Simulation summary

formula; symmetry; system; theory; atomic volume [Å3/atom]; measured
intermetallic Fe2CoNi; P4/mmm; -; EAM (force field); 11.4; -
rock-salt ScN; Fm-3m; -; DFT-LDA; 10.9; volume = 11.46 Å³/atom (diffraction)
cubic perovskite lead titanium oxide; -; initialized in Pm-3m symmetry; SevenNet-0 (machine-learned potential); 12.5; PbTiO3 (P4mm): volume = 12.68 Å³/atom (298 K, diffraction)
In6P5As; C222; biaxial ε∥ = -1.6%, (001) plane; GFN1-xTB (tight binding); 26.5; -
Ruddlesden–Popper Li2SrNb2O7; I4/mmm; -; DFT (PBEsol); 11.7; volume = 11.76 Å³/atom (diffraction)
intermetallic RuFe2Ni; P4/mmm; external pressure of 15 GPa; MACE-MPA-0 (machine-learned potential); 11.5; -
intermetallic Fe2Co3Ni3; Pmmm; biaxial ε∥ = +1.5%, (001) plane; MEAM (force field); 11.4; -
ScBN2; R3m; -; DFT (PBEsol); 9.8; -
intermetallic CrFeCoNi; Pmm2; -; DFT (PBEsol); 10.5; -
TiO2-II; Pbcn; -; PET-MAD-S 1.6 (machine-learned potential); 10.2; TiO2 (P42/mnm): volume = 10.39 Å³/atom (300 K, diffraction)
yttrium indium nitride YInN2; P4/mmm; -; DFT (PBE); 14.1; -
Pd8Ge3Si; Pmm2; external pressure of 16 GPa; DFT-LDA; 13.2; -
MgSb2; I4/mmm; -; DFT (PBEsol); 24.2; -
Ga3SbN4; Amm2; -; DFT (PBEsol); 12.8; -
GeBiSbS4; R3m; -1% biaxial strain in the (0001) plane; rev-vdW-DF2; 23.6; -
tin arsenide Sn4As3; R-3m; +2.4% uniaxial strain parallel to [1-100]; PET-MAD-S 1.6 (machine-learned potential); 25.8; unstrained Sn4As3 (R-3m): volume = 24.76 Å³/atom (diffraction)
rutile chromium(IV) oxide; -; -; DFT (PBE); 9.6; volume = 9.50 Å³/atom (diffraction)
WSeTe; P3m1; biaxial ε∥ = -2.4%, (0001) plane; rev-vdW-DF2; 22.2; -
hcp Rh; P63/mmc; -; r2SCAN meta-GGA; 13.8; Rh (Fm-3m): volume = 13.75 Å³/atom (diffraction)
YAg; Pm-3m; -; r2SCAN meta-GGA; 23.8; volume = 23.52 Å³/atom (diffraction)
CaF2-type PtGa2; -; -; PET-OMAD-S (machine-learned potential); 17.3; volume = 17.21 Å³/atom (diffraction)
cadmium zinc selenide CdZn4Se5; I-4m2; biaxial ε∥ = +1.2%, (001) plane; Stillinger-Weber (force field); 24.0; -
fluorite-type lutetium dihydride; Fm-3m; biaxial ε∥ = +1.5%, (110) plane; r2SCAN+D3(BJ); 10.6; unstrained LuH2 (Fm-3m): volume = 10.62 Å³/atom (diffraction)
yellow-phase caesium lead iodide; -; -; PET-MAD-S 1.6 (machine-learned potential); 46.1; volume = 47.46 Å³/atom (295 K, diffraction)